Computed values

Within TPSS, tetragonal ordered PbCd1.5Zn0.5Se3 in P4/mmm (at 2 gigapascals) is found to have a density of states within about 0.4 eV of the Fermi energy of 0.160 states/eV per atom. wolframite-type scandium niobate in P2/c (+2% isotropic strain within the (001) plane) was studied in HSEsol, where its calculated energy gap equals 4.97 eV. When ScNbO4 (P2/c) is measured, the optical gap is 4.8 eV (from a fit with excitons, not a Tauc plot, at room temperature, by diffuse reflectance, on a powder). Within PET-OMat-S (machine-learned potential), Mg3CdSe2Te2 in Pmmm is found to have a VRH shear modulus G of 31.50 GPa, a Hill Young's modulus EH of 78.20 GPa, a Poisson's ratio (Hill) of 0.241, an isotropic aggregate VP of 4.276 km/s, a polycrystalline transverse sound velocity of 2.497 km/s and a Debye characteristic temperature from elastic data of 283.5 K. tetragonal SiGa in I-4m2 was studied in PBEsol (remark: doubtful), where its unit-cell parameter a equals 4.958 Å and its mean distance to the closest neighbouring atom equals 2.569 Å.